Task: estimate the r2SCAN result for ordered Sn$_{0.25}$Si$_{0.75}$C (P$\bar{4}$3m, no. 215).
Answer: static k value 10.9

Q: What does PBE+D3(BJ) give for ScTaSe2Te2 (P3m1) (uniaxial strain ε = -2% along [11-20]) (remark: doubtful: the k-mesh, or the interpolation on it, may be too coarse)?
A: The electronic DOS in a window of about ±0.2 eV centered on the Fermi energy is 0.637 states/eV per atom.

Q: What does vdW-DF-cx give for SnCu (R-3m)?
A: The cell volume per atom is 18.4 Å³ per atom.
Experimentally, SnCu (P63/mmc) has a volume of 19.33 Å³/atom (diffraction).

Task: estimate the PBEsol result for Fe$_{2}$MgO$_{4}$ (I4$_{1}$/amd, no. 141).
Answer: largest local spin magnetic moment μ$_{spin}$ 3.665 μ_B
In the lab, Fe2MgO4 (spinel, Fd-3m) shows an ordered moment of 3.89 μB (for Fe, Fe3+ on tetrahedral A site, 14 mol% Mg on A sites, neutron diffraction).

Q: What does rigid-ion Morse (force field) give for TiSiO$_{4}$ (Cmmm, no. 65)?
A: The lowest zone-center optical phonon frequency (negative if imaginary) is 40.25 cm^-1.

Q: What does PBEsol+U give for Zn$_{3}$LuPAs$_{2}$ (P$\bar{6}$m2, no. 187) (+0.5% uniaxial strain along [0001])?
A: The E$_{strained}$ − E$_{unstrained}$ is 0.303 meV per atom and the applied uniaxial stress (σ > 0 for tension) is 0.824 GPa.

Task: estimate the PBEsol result for NiCoRuSi$_{6}$ (P3m1, no. 156) (+0.75% shear strain between [11-20] and [0001]).
Answer: mean NN distance 2.319 Å, shortest bond length from Si to its first coordination sphere 2.264 Å and first-shell Si bond distance (max.) 2.912 Å

Task: estimate the SevenNet-0 (machine-learned potential) result for ThIr2 (Fd-3m).
Answer: K$_{0}$ 205 GPa

Q: What does GFN1-xTB (tight binding) give for TiO2 (Pnma) (+1.5% biaxial strain in the (001) plane) (remark: doubtful: it relaxed to a cell whose proportions differ from the given one's by over 8%)?
A: The average electron effective mass is 2.20 m₀.
In the lab, unstrained TiO2 (anatase, I41/amd) shows an electron mass of 1 m_e (approximate).

Q: What does LDA give for ScB$_{5}$N$_{6}$ (Amm2, no. 38) (remark: doubtful: it includes the strain energy of another functional's geometry)?
A: The enthalpy of formation is -1.25 eV/atom.

Q: What does PET-OMat-S (machine-learned potential) give for Ga$_{3}$Y$_{2}$N$_{5}$ (I4/mmm, no. 139) (remark: without LO-TO splitting)?
A: The highest Γ-point phonon frequency is 745 cm^-1.

Task: estimate the PBE result for WMoO6 (P4mm) (-2.4% biaxial strain in the (001) plane).
Answer: E$_{strained}$ − E$_{unstrained}$ 17.16 meV per atom and mean biaxial stress (tension positive) -7.025 GPa

Q: What does LDA give for Rb$_{2}$TeCl$_{6}$ (Fm$\bar{3}$m, no. 225)?
A: The Poisson's ratio (Voigt–Reuss–Hill average) is 0.298, the polycrystalline longitudinal sound velocity is 3.197 km/s, the polycrystalline shear wave velocity is 1.714 km/s and the elastic Debye temperature θ$_{D}$ is 190.9 K.

Task: estimate the r²SCAN+D3(BJ) result for Gd2CuO4 (I4/mmm) (remark: doubtful).
Answer: electronic DOS in a window of about ±0.2 eV centered on the Fermi energy 0.099 states/eV per atom and spin polarisation in the vicinity of the Fermi level -6.60 %

Task: estimate the vdW-DF-cx result for rhombohedral Sb2Se3 (R-3m).
Answer: K$_{0}$ 35 GPa
Experiment gives Sb2Se3 (Pnma) a bulk modulus of 32.7 GPa (powder, pressure-volume equation of state).

Task: estimate the PBEsol result for CoSe (Fm$\bar{3}$m, no. 225) (at 3 GPa).
Answer: volumetric mass density 8.219 g/cm^3, mean NN distance 2.406 Å and minimum nearest-neighbour distance for Co 2.406 Å
In the lab, CoSe (B8, P63/mmc) at ambient pressure shows a density of 7.647 g/cm³.